NiCdGa4Bi4 (C222), at 4.5 GPa; GGA-PBE; electronic DOS in a window of about ±0.2 eV centered on the Fermi energy 0.466 states/eV per atom
InSe, sheet; HSE06@PBE; ionization potential 5.8 eV
Mo3TiC4 (P3m1, no. 156); WC; electronic DOS in a window of about ±0.2 eV centered on the Fermi energy 0.485 states/eV per atom
LiSb2NbO6 (P4mm, no. 99); PBE+D3(BJ); atomic volume 14 Å³ per atom
InCuGeSe4 (I-4, no. 82); PBE+D3(BJ); atomic volume 25 Å³ per atom
TaTiBa2O6 (P4/mmm, no. 123), -3% (001) biaxial strain; WC; electronic DOS in a window of about ±0.2 eV centered on the Fermi energy 0.204 states/eV per atom
C (Fmmm), +2% uniaxial strain along [100]; optB88-vdW; atomic volume 9 Å³ per atom; vs experiment: unstrained C (Fmmm): volume = 8.74 Å³/atom (diffraction)
Na2BaS2 (P-3m1, no. 164); PET-OMAD-S+D3(BJ) (machine-learned potential); B0 40 GPa
GaBiAg2O4 (P-3m1, no. 164); GGA-PBEsol; theoretical lowest direct band-gap energy E_dir 1.601 eV
CuNa3O3 (P4_2/mnm, no. 136), +1.5% (110) biaxial strain; GGA-PBEsol (remark: doubtful); theoretical energy gap 1.1 eV
trigonal Te, under biaxial strain of +2% in the (0001) plane, other dimensions fixed; PET-OMat-S (machine-learned potential); E_strain 3.284 meV/atom; average of the two in-plane principal stresses (tension taken as positive) 0.649 GPa
MoVTe4 (P-6m2, no. 187), at the lattice parameters of WMoTe4; rev-vdW-DF2; average distance from each atom to its closest neighbor 2.715 Å; mean V-site bond distance (CN = 6) 2.697 Å
As2Se3 (C2/m, no. 12), under biaxial strain of +2% in the (100) plane, other dimensions fixed; PET-OMat-S+D3(BJ) (machine-learned potential); softest optical mode frequency at q = 0 (negative if unstable) 60.41 cm^-1
Ga2NP (R3m, no. 160), external pressure of 9 GPa; PET-MAD-S 1.6 (machine-learned potential); atomic volume 15 Å³ per atom
Al2Ga3Mn5 (C2/m, no. 12), ferromagnetically ordered; GGA-PBE; atomic volume 13 Å³ per atom
MoHfN2 (P4/mmm, no. 123), at the lattice parameters of TiMoN2; PET-OMAD-S (machine-learned potential); B0 460 GPa
FeCo (C2/m, no. 12), +1.5% strain applied along the [010] axis; GGA-PBE; atomic volume 11 Å³ per atom; vs experiment: unstrained FeCo (Pm-3m): volume = 11.66 Å³/atom (diffraction)
Al6InPAs6 (Imm2, no. 44), at the lattice parameters of GaAl6PAs6; GGA-PBE; harmonic mean of the directional hole effective masses 0.269 m_e
Pb2SeTe (R-3m), -1% biaxial strain in the (0001) plane; GGA-PBE; E_strain 1.384 meV/atom; average of the two in-plane principal stresses (tension taken as positive) -0.651 GPa
Au3LaBa2O7 (Pmmm, no. 47); GGA-PBEsol; ΔHf -1.6 eV per atom
AlB2N3 (Cmc2_1, no. 36); GW (G₀W₀@PBE); theoretical lowest direct band-gap energy E_dir 5.968 eV
VNbTi2O8 (Cmm2, no. 35), external pressure of 3 GPa; GGA-PBEsol; longest Nb–neighbour distance in the first coordination sphere 1.988 Å; volume change -1.282 %
zinc-blende CdTe (F-43m); r²SCAN; crystallographic density Dx 5.652 g/cm^3; average distance from each atom to its closest neighbor 2.840 Å; unit cell dimension a 6.558 Å; mean Cd-site bond distance (CN = 4) 2.840 Å; vs experiment: density = 5.85 g/cm³ (300 K), a = 6.477 Å
Ga3InP3As (P3m1, no. 156); PET-OMAD-S (machine-learned potential); c44 31.59 GPa; polycrystalline Poisson's ratio ν (Hill average) 0.272; HV (empirical estimate) 5.640 GPa; polycrystalline longitudinal sound velocity 5.077 km/s; polycrystalline shear wave velocity 2.841 km/s; Debye characteristic temperature from elastic data 335.7 K
B2 CuTi; GGA-PBE; crystallographic density Dx 6.287 g/cm^3; average distance from each atom to its closest neighbor 2.674 Å; unit cell dimension a 3.087 Å; mean Ti-site bond distance (CN = 8) 2.674 Å; vs experiment: CuTi (amorphous): density = 6.25 g/cm³
PbGe3Se3Te (P4/mmm, no. 123); GGA-PBEsol; crystallographic density Dx 6.649 g/cm^3; average distance from each atom to its closest neighbor 2.899 Å; unit cell dimension a 5.798 Å; c-axis length 5.867 Å; mean Pb-site bond distance (CN = 6) 2.910 Å
SiSn (P-3m1); revTPSS (remark: doubtful: it includes the strain energy of another functional's geometry); ΔHf 0.2 eV per atom
FeSe, nanosheet, -0.8% equibiaxial in-plane strain; GGA-PBEsol (remark: doubtful); work function Φ 4.3 eV
GaInN2 (Cm, no. 8), -1.5% (010) biaxial strain; GGA-PBEsol; atomic volume 13 Å³ per atom
Ni8PtCoFe2 (Amm2, no. 38), -2.4% strain applied along the [001] axis; GGA-PBEsol; longest Pt–neighbour distance in the first coordination sphere 2.539 Å; avg. transverse strain εT 0.718 %
tetragonal Ni3P; r²SCAN; electronic DOS in a window of about ±0.4 eV centered on the Fermi energy 0.580 states/eV per atom
Ga3P2As (I-4m2, no. 119); vdW-DF2; atomic volume 24 Å³ per atom